We ran an estimate of Ce³⁺'s light (PBEsol ΔSCF and a learned potential's force constants) on Ca3Al2Hf2SiO12 (space group No. 142) and found that its estimated Ce³⁺ Stokes shift is 0.22 eV and its estimated spectral width of each of the two luminescence bands of trivalent cerium at 300 K is 200 meV.